DFT results

Crystal	Symmetry	Case	Theory	Result	expt.
orthorhombic K2AgVSe4	#70	-2% isotropic strain within the (001) plane	SevenNet-0 (machine-learned potential)	V/N 30 A^3/atom	unstrained K2AgVSe4 (Fddd): volume = 28.67 Å³/atom (diffraction)
trigonal In6NP2As3	#156	-	MACE-MPA-0 (machine-learned potential)	ΔH_f -0.1 eV/atom	-